Calculated properties

crystal	symmetry	system	method	remark	result	observed
Li2S	P63/mmc	-	WC	-	bulk modulus 46 GPa	Li2S (Fm-3m): bulk modulus 52 GPa
vanadium tin sulfide (VSnS4)	-	two-dimensional (2D) nanosheet, same cell size and shape as VSnSe4	PBE	-	density of states within about 0.2 eV of the Fermi level 0.478 states/eV per atom	-
MnGa2GeO6	P-6m2	-	revTPSS	-	density of states within about 0.2 eV of the Fermi level 0.094 states/eV per atom; spin polarisation near the Fermi level 33.94 %; largest spin moment on one atom 4.003 μB	-
cubic calcium titanium tin oxide (CaTi2SnO6)	#225	-	PBE	-	electron effective mass 0.60 m_e	-
tetragonal Co6SnGeC2	#123	-	PBE	doubtful: it includes the strain energy of another functional's geometry	formation energy 0.04 eV/atom	-
tetragonal ZrGeO4 (zirconium germanate)	#125	-	PBEsol	-	formation energy -2.66 eV/atom	-
rhombohedral InAlAsSb	#160	-	PBEsol	doubtful	density of states within about 0.2 eV of the Fermi level 0.041 states/eV per atom	-
marcasite-type RuAs2	Pnnm	+1.6% biaxial strain in the (001) plane	HSE06@PBE	-	calculated band gap 0.96 eV	unstrained RuAs2 (Pnnm): band gap 0.69 eV (powder, temperature-dependent resistivity)
monoclinic yttrium scandium aluminum nitride (YScAlN3)	#12	at 3 GPa	PBE	-	volume 11.6 Å³/atom	-
trigonal tin germanide (SnGe11)	#156	-	PET-OMAD-S (machine-learned potential)	-	shear modulus (Hill average) 34.54 GPa; Young's modulus (Hill average) 86.45 GPa; elastic constant C11 105.3 GPa; elastic constant C12 35.95 GPa; elastic constant C13 29.14 GPa; elastic constant C33 122.8 GPa	-
trigonal Ge2Al2S5	#164	-	PW91	doubtful	density of states within about 0.2 eV of the Fermi level 0.033 states/eV per atom	-
monoclinic ordered Ga1.5Al0.5O3	#8	-2% uniaxial strain parallel to [010]	PBEsol	-	lattice constant a 12.27 Å; lattice constant b 2.946 Å; lattice constant c 5.773 Å; density 5.444 g/cm³; mean distance to the nearest neighbour 1.855 Å; shortest distance from Al to its first shell of neighbours 1.876 Å	-
LT-TiPtGe	-	under biaxial strain of -1% in the (111) plane	r²SCAN	-	energy relative to the unstrained cell 3.462 meV/atom; mean in-plane stress, positive in tension -3.201 GPa	-
cubic NaSnNbBiO6	#216	-	MACE-MPA-0 (machine-learned potential)	-	lowest optical phonon at the zone centre (negative if imaginary) -206.2 cm⁻¹	-
ZrS2	-	sheet, +3% biaxial strain in its plane	PBEsol	-	energy relative to the unstrained cell 22.69 meV/atom; mean in-plane stress, positive in tension 3.264 N/m	-
orthorhombic barium lead zirconium oxide (BaPbZr2O6)	#38	at 9 GPa	r²SCAN	-	electron effective mass 0.62 m_e	-